| Crystal | Space group | Case | Method | Remark | Result | observed |
|---|---|---|---|---|---|---|
| Ag1 Br2 Cu1 | No. 160 | +2.25% uniaxial strain along [0001], other dimensions held | PET-OMAD-S (machine-learned potential) | - | energy relative to the unstrained cell 2.892 meV/atom; uniaxial stress, positive in tension 1.637 GPa | - |
| La1 Pd5 | No. 191 | - | r2SCAN+rVV10 | - | bulk modulus 147 GPa | - |
| barium hexafluorostannate | No. 10 | - | PET-MAD-S 1.6 (machine-learned potential) | - | volume 16.2 Å³/atom | - |
| SnSi3C4 | P3m1 | +2.25% biaxial strain in the (0001) plane, other dimensions held | GGA-PBE | without LO-TO splitting | highest zone-center phonon frequency 848 cm-1 | - |
| GaAlAsSb | Pm | - | GGA-PBE | - | lattice constant a 6.945 Å; lattice constant b 4.220 Å; lattice constant c 7.309 Å; density 4.549 g/cm³; mean distance to the nearest neighbour 2.542 Å; β of the conventional cell 90.01 ° | - |
| Co1 F5 Li5 O1 | No. 65 | - | PBE+U | - | largest spin moment on one atom 2.750 μB | - |
| bismuth oxyselenide | No. 139 | -1.6% uniaxial strain along [001] | PET-OMat-S+D3(BJ) (machine-learned potential) | without LO-TO splitting | highest zone-center phonon frequency 430 cm-1 | - |
| MoSiC2 | R3m | -2.4% biaxial strain in the (10-10) plane | GGA-PBE | - | volume 11.4 Å³/atom | - |
| fluorite calcium fluoride | - | -1.2% biaxial strain in the (001) plane | rev-vdW-DF2 | - | energy relative to the unstrained cell 1.964 meV/atom; mean in-plane stress, positive in tension -2.232 GPa | - |
| bismuth(III) selenide | No. 15 | - | PBE+D3(BJ) | - | calculated band gap 0.59 eV | Bi2Se3 (tetradymite, R-3m): band gap = 0.27 eV (298 K) |
| C2 Si1 Ti1 | No. 160 | - | AM05 | - | volume 11.6 Å³/atom | - |
| Bi2 I2 P2 Sn1 | No. 160 | at 3 GPa | LDA | - | volume 26.5 Å³/atom | - |
| Ba3 O9 Sn1 Ti2 | No. 65 | +2.4% uniaxial strain along [100], other dimensions held | r2SCAN+D3(BJ)-ATM | - | mean electron effective mass 2.15 m_e | - |
| RhCu | P-6m2 | - | CHGNet 0.3.0 (machine-learned potential) | - | volume 13.3 Å³/atom | - |
| Ge1 Si2 | No. 8 | -0.75% biaxial strain in the (001) plane | PET-OMat-S (machine-learned potential) | - | volume 21.2 Å³/atom | - |
| N3 Nb1 Ta2 | No. 189 | - | GGA-PBE | - | density of states within about 0.2 eV of the Fermi level 0.122 states/eV per atom | - |
| Ga1 N5 Sc3 Y1 | No. 160 | - | HSEsol | - | calculated band gap 1.27 eV | - |
| Ba1 C1 O1 Si1 | No. 156 | - | SevenNet-0 (machine-learned potential) | without LO-TO splitting | highest zone-center phonon frequency 758 cm-1 | - |
| Li1 Na1 Sc2 Se4 | No. 123 | - | PET-OMAD-S (machine-learned potential) | - | volume 20.4 Å³/atom | - |
| Ag1 Cd1 N1 | No. 187 | - | LDA | - | bulk modulus 107 GPa | - |
| aluminium chloride | No. 148 | - | HSE | - | calculated smallest direct gap 6.738 eV | - |
| HfTiS2Se2 | - | sheet | r²SCAN | - | calculated smallest direct gap 0.210 eV | - |
| Cu1 Ga1 Ni1 Pd1 | No. 216 | - | GGA-PBE | - | formation energy -0.31 eV/atom | - |
| hexagonal boron nitride | - | -3% uniaxial strain along [1-100], other dimensions held | HSE06@PBE | doubtful: the cell may not be fully relaxed | calculated smallest direct gap 4.973 eV | BN (hexagonal (layered), P63/mmc): smallest direct gap = 6.42 eV (film, 300 K, photocurrent excitation spectroscopy) |